Calculated properties

r²SCAN, against HSE06's band edges run on tetragonal SrHfO3 [I4/mcm], interstitial Co finished: defect's donor level, below the conduction-band bottom = 1.53 eV, defect's deepest level, from the nearer band edge = 2.64 eV, defect's acceptor level, above the valence-band top = 4.48 eV
r²SCAN+rVV10 run on Cs2Sr2C3O9 [#199], (310) facet (remark: may be polar) finished: surface energy = 0.7 J/m2
DFT-HSE06 run on BiRbTe2 [#166] finished: theoretical band gap = 1.6 eV
optB86b-vdW run on SnBi4Te7 [#164] finished: magnetic moment = 0.0 μB/atom
DFT-r2SCAN run on Ir2Sr3O9 [#167] finished: density = 7.21 g/cm³, energy above competing phases = 26 meV/atom, cohesive energy = 5.09 eV/atom
DFT-r2SCAN run on PbZr3C [#221], (100) facet finished: surface energy = 1.3 J/m2
HSE06+D3 run on CdBaSbF [#129] finished: volume = 25 Å³/atom [observed: volume = 25.53 Å³/atom (200 K, diffraction)]
DFT-r2SCAN run on FeB2O4 [Pbcn] finished: theoretical band gap = 1.2 eV
LDA against the same mixture relaxed again run on RhSc3Si3 [#62], compare: mixture finished: energy in LDA above the mixture of its competing phases = -10 meV per atom
r²SCAN+rVV10 run on MnNiSi [Pnma] finished: bulk modulus = 164 GPa
DFT-HSE06 run on Ga2Cd3Te6 [#5] finished: theoretical band gap = 1.5 eV
r²SCAN+rVV10 run on ScIn3S6 [I41/amd] finished: density = 4.13 g/cm³, energy above competing phases = 26 meV/atom, cohesive energy = 4.15 eV/atom
DD-r²SCANH with spin-orbit coupling run on kesterite-type copper zinc tin sulfide finished: theoretical band gap = 1.2 eV
r²SCAN+rVV10 run on SiSe2 [I-42d], (110) surface, atoms: as cut finished: semilocal ionisation energy = 6.36 eV, semilocal electron affinity = 3.62 eV
DFT-r2SCAN run on half-Heusler PtScSb, (110) facet finished: work function = 3.9 eV
DFT-r2SCAN run on Co8Mn3Si5 [#221] finished: energy of the cheapest swap of two unlike atoms = -0.03 eV
r²SCAN+rVV10 run on Hg5SeS4 [R3m], (11-26) surface finished: surface energy = 0.4 J/m2
r²SCAN+rVV10 run on MgCuNaTe2 [#10] finished: volume = 26 Å³/atom
DFT-r2SCAN run on MnAl2Si [P42/mnm], (112) surface, no spin finished: surface energy = 1.9 J/m2
r²SCAN+rVV10 run on Sn6HfTe8 [#148] finished: density = 6.01 g/cm³, energy above competing phases = 99 meV/atom, cohesive energy = 3.49 eV/atom
phonons alone in r²SCAN, at 300 K run on Ta4CN [C2/m] finished: mean free path of electrons at 300 K in r2SCAN = 7.2 nm
DFT-r2SCAN run on Mn4RbSe8 [#166] (remark: the magnetic order is undecided) finished: largest atomic moment = 3.63 μB, magnetisation = 0.39 T, size of the spin polarisation at Fermi level = 100 %, lead of parallel spins over the best other order = 0.0 meV per magnetic atom
DFT-HSE06 run on MoRa2O5 [#1] finished: theoretical least direct gap = 3.88 eV, theoretical band gap with spin-orbit coupling = 3.78 eV, density = 6.15 g/cm³, energy above competing phases = 8 meV/atom
RPBE run on BaRhSn4 [Cmcm], (130) surface finished: work function = 3.8 eV
r²SCAN+rVV10 run on Sn2CuSb3 [#119] finished: volume = 32 Å³/atom
DFT-r2SCAN run on Mg2OS [#59], (001) facet finished: surface energy = 0.7 J/m2
r²SCAN+D4 run on Bi3SbSe6 [P21/m] finished: volume = 30 Å³/atom
r²SCAN+U+rVV10 run on Ni5(TeO3)4Br2 [C2/c] finished: shear modulus = 26 GPa, Young's modulus = 67 GPa
DFT-r2SCAN run on Ag4Ba4Ge2Te9 [#55], elements: metals (remark: another defect is cheaper) finished: energy of the cheapest swap of two unlike atoms = 1.89 eV
DFT-r2SCAN run on GaMnV6 [#166] finished: formation energy = -0.1 eV/atom
r²SCAN+rVV10 run on Sn3Th5 [#193] finished: magnetic moment = 0.0 μB/atom
DFT-r2SCAN run on Ni5Mn2Ge [#55], (010) facet finished: surface energy = 1.9 J/m2